DFT results

DFT (PBEsol) gives Ba2TlNbO6 (space group R-3) (+1.6% uniaxial strain along [0001]) an energy relative to the unstrained cell of 1.719 meV/atom and a uniaxial stress, positive in tension of 2.305 GPa.

hybrid DFT (HSE06) predicts that monoclinic Cu1 Li2 S4 Sb1 (space group Pc) ((001)-plane biaxial strain: +2%) has a calculated band gap of 2.04 eV.

PET-OMat-S (machine-learned potential) gives SiGe (space group P-4m2) an elastic constant C44 of 63.35 GPa, a Poisson's ratio (Hill average) of 0.204, a Vickers hardness (empirical estimate) of 7.961 GPa, a longitudinal speed of sound in a polycrystal of 6.103 km/s, a transverse speed of sound in a polycrystal of 3.721 km/s and an elastic Debye temperature of 436.9 K.

r²SCAN+rVV10 predicts that α-GeS ([010]–[001] shear strain: +1.8%) has a hole mass (harmonic mean over directions) of 1.025 m_e, a median energy of the optical transitions of 4.401 eV, an energy relative to the unstrained cell of 0.890 meV/atom and a shear stress of 0.766 GPa. When unstrained GeS (orthorhombic layered, Pnma) is measured, the hole mass is 2.44 m_e (along c, 77 K, ARPES).